{"compound": "TaWTe4", "system": "sheet", "method": "DFT (PBE)", "vacuum work function [eV]": 4.90}
{"compound": "PtNiGe2", "space_group": "P21/m", "system": "+0.75% biaxial strain in the (001) plane", "method": "MACE-MPA-0 (machine-learned potential)", "energy difference ΔE with respect to the unstrained lattice [meV atom⁻¹]": 0.892, "avg. in-plane stress (+ = tension) [GPa]": 1.241}
{"compound": "LaCuNCl", "space_group": "R3m", "method": "DFT (PBE)", "lowest zone-centre optic mode frequency (negative when imaginary) [cm-1]": 90.74}
{"compound": "NiO8Cl2", "system": "sheet", "method": "DFT (PBEsol)", "lattice parameter a [Å]": 4.718, "mean nearest-neighbour (NN) spacing [Å]": 1.510, "thickness excluding van der Waals radii [Å]": 6.321, "minimum first-shell coordination distance d_min of Ni [Å]": 2.029, "longest Ni bond length in the first coordination shell [Å]": 2.029}
{"compound": "BiAsO4", "space_group": "I41/a", "system": "+1% biaxial strain in the (001) plane", "method": "DFT (PBE)", "mh* (harmonic average over directions) [m_e]": 1.068, "energy difference ΔE with respect to the unstrained lattice [meV atom⁻¹]": 1.610, "avg. in-plane stress (+ = tension) [GPa]": 2.163}
{"compound": "RuSe2", "space_group": "No. 58", "system": "uniaxial strain ∥ [010]: -2.4%", "method": "CHGNet 0.3.0 (machine-learned potential)", "V/N [Å³ per atom]": 19.0, "lab value": "unstrained RuSe2 (Pa-3): volume 17.42 Å³/atom (diffraction)"}
{"compound": "AlAs3GaIn", "space_group": "No. 156", "method": "DFT (PBE)", "V/N [Å³ per atom]": 25.6}
{"compound": "CdHgSTe", "space_group": "No. 156", "system": "uniaxial strain ∥ [0001]: -0.5%", "method": "DFT (PBE)", "lattice parameter a [Å]": 4.465, "lattice parameter c [Å]": 7.249, "theoretical density [g/cm³]": 6.272, "mean nearest-neighbour (NN) spacing [Å]": 2.645, "minimum first-shell coordination distance d_min of Cd [Å]": 2.547, "longest Cd bond length in the first coordination shell [Å]": 2.802}
{"compound": "CoPd", "space_group": "No. 166", "system": "uniaxial strain ∥ [0001]: +2%", "method": "DFT (PBE)", "average DOS within approximately ±0.2 eV of the Fermi level [states/eV per atom]": 1.075, "average Fermi velocity [10⁵ m/s]": 3.644, "spin polarization near EF [%]": -72.51, "maximum local spin moment [Bohr magnetons]": 1.976, "lab value": "unstrained CoPd (alloy, Fm-3m): ordered moment 2 μB (for Co, neutron diffuse scattering)"}
{"compound": "Hf2MoN5Ti2", "space_group": "No. 44", "system": "lattice fixed to that of Hf2ZrTi2N5", "method": "DFT-LDA", "average DOS within approximately ±0.2 eV of the Fermi level [states/eV per atom]": 0.553}
{"compound": "B2NP", "space_group": "No. 160", "method": "DFT (PBE)", "remark": "without LO-TO splitting", "highest Γ-point phonon frequency [cm-1]": 971}
{"compound": "GaS", "system": "2D form, +1.2% in-plane biaxial strain", "method": "RPBE", "lowest zone-centre optic mode frequency (negative when imaginary) [cm-1]": 68.40}
{"compound": "Sc3AlN4", "space_group": "C2/m", "method": "DFT (PBEsol)", "remark": "without LO-TO splitting", "highest Γ-point phonon frequency [cm-1]": 666}
{"compound": "Cl2CuLi", "space_group": "No. 123", "method": "hybrid DFT (HSE06)", "computed direct band gap [eV]": 4.074}
{"compound": "In", "space_group": "Fm-3m", "method": "DFT-LDA", "average DOS within approximately ±0.2 eV of the Fermi level [states/eV per atom]": 0.442, "average Fermi velocity [10⁵ m/s]": 14.72, "E − E_bcc [meV atom⁻¹]": -11.75, "GH [GPa]": 3.75, "aggregate Young's modulus Y (VRH) [GPa]": 10.98, "isotropic Poisson ratio (VRH)": 0.464, "lab value": "In (I4/mmm): shear modulus 3.7 GPa, Young's modulus 11 GPa (293 K), Poisson's ratio 0.441 (polycrystal, 298 K)"}
{"compound": "Si7Sn", "space_group": "No. 156", "system": "ε_biax = +2% in the (0001) plane, all other strains zero", "method": "DFT (PBEsol)", "average DOS within approximately ±0.2 eV of the Fermi level [states/eV per atom]": 0.085, "energy difference ΔE with respect to the unstrained lattice [meV atom⁻¹]": 10.30, "avg. in-plane stress (+ = tension) [GPa]": 3.753}
{"compound": "AlAsGaN", "space_group": "No. 156", "system": "(0001) in-plane biaxial strain of -3%", "method": "DFT (PBEsol)", "average DOS within approximately ±0.2 eV of the Fermi level [states/eV per atom]": 0.198, "energy difference ΔE with respect to the unstrained lattice [meV atom⁻¹]": 18.56, "avg. in-plane stress (+ = tension) [GPa]": -6.420}
{"compound": "HfPtS4", "space_group": "P2/m", "method": "r²SCAN+rVV10", "computed direct band gap [eV]": 1.196}
{"compound": "AlAsBN", "space_group": "No. 160", "method": "PBE0@PBE", "computed direct band gap [eV]": 2.002}
{"compound": "HgMn", "space_group": "No. 221", "system": "lattice fixed to that of MnPd", "method": "DFT-LDA", "average DOS within approximately ±0.4 eV of the Fermi level [states/eV per atom]": 0.724, "maximum local spin moment [Bohr magnetons]": 2.781}
{"compound": "BrNi2P", "space_group": "No. 160", "method": "DFT (PBE)", "V/N [Å³ per atom]": 18.4}
{"compound": "Hf2N5Nb2Zr", "space_group": "No. 160", "method": "PET-OMAD-S (machine-learned potential)", "elastic constant C44 [GPa]": 194.2, "isotropic Poisson ratio (VRH)": 0.274, "polycrystalline longitudinal sound velocity [km s⁻¹]": 6.534, "transverse acoustic velocity vT in polycrystalline form [km s⁻¹]": 3.649, "Debye temperature ΘD from the average sound velocity [K]": 542.4}
{"compound": "HgZn3S2Se2", "space_group": "P3m1", "method": "HSE06@PBE", "computed E_gap [eV]": 1.78}
{"compound": "BSi2Ti6", "space_group": "No. 189", "system": "+1.5% shear, axes [1-100] and [0001]", "method": "PW91", "remark": "doubtful: it includes the strain energy of another functional's geometry", "energy difference ΔE with respect to the unstrained lattice [meV atom⁻¹]": 1.247}